Computed values

Crystal  Space group  Case  observed  Functional  Remark  Result
Cd4SiSe6  Cc  aluminum on the silicon site, 1-in-4 replacement  -  DFT-LDA  doubtful: it includes the strain energy of another functional's geometry  substitution energy 0.20 eV
LiCd2GaSe2S2  Fmm2  -  -  r2SCAN-L  -  volume 24.4 A^3/atom
HfZrZn4  F-43m  Al substituting for Zn, 1 in 16  -  OFR2  doubtful: it includes the strain energy of another functional's geometry  substitution energy -0.55 eV
In3Ga4P7  R3m  Sn substituting for Ga (site 4 of 4), 1 in 12  -  r²SCAN  -  a 4.026 Å; c 68.69 Å; atomic volume change ΔΩ/Ω0 1.733 %
ZrVO4  C2/m  fluorine on the oxygen site (site 2 of 4), 4.17% F doping  -  r2SCAN+D3(BJ)  -  calculated E_gap (HOMO-LUMO) 0.610 eV
RuIrCu  P4/nmm  (100) surface, 10.7 Å film  -  GGA-PBEsol  -  average DOS within approximately ±0.2 eV of the Fermi level 0.939 states/eV per atom
Mg2Pt4Pd2B(101) slab  I4/mmm  4.6 Å thin film  -  v2-sregTM  -  average DOS within approximately ±0.2 eV of the Fermi level 0.689 states/eV per atom
LaLu3Ni4Sn2  Amm2  -  -  MS0  doubtful: it includes the strain energy of another functional's geometry  E_form -0.56 eV atom⁻¹
orthorhombic BaSi2  Pnma  Zn substituting for Si (site 1 of 3), 1 in 32  -  r2SCAN+rVV10  -  substitution energy 1.28 eV
Sr2Cu2Zn  C2/m  -  -  HISS  -  average DOS within approximately ±0.4 eV of the Fermi level 0.419 states/eV per atom
Ta2O5  Cmcm  -  Ta2O5 (Amm2): band gap = 4.0 eV (powder, diffuse reflectance)  GGA-PBEsol  -  calculated largest energy gap near the Fermi level 3.151 eV; calculated E_gap (HOMO-LUMO) 3.151 eV
LaPdZnGe2  I-4m2  indium on the zinc site, 1-in-5 replacement  -  optPBE-vdW  -  substitution energy 0.64 eV
Hf2IrSi2(100) slab  Immm  7.5 Å thin film  -  GGA-PBEsol  -  average DOS within approximately ±0.2 eV of the Fermi level 0.715 states/eV per atom
Pt5GaAs  P4/mmm  neutral As vacancy, 28-atom cell, from the pure elements  -  PET-OMAD-S (machine-learned potential)  -  formation energy 2.48 eV
SbAs3N4O4  P1  -  -  mBJ  -  calculated band gap Eg 3.80 eV
Sn12GeSiO16  P3m1  -  -  GGA-PBEsol  -  calculated largest energy gap near the Fermi level 1.667 eV; calculated E_gap (HOMO-LUMO) 1.667 eV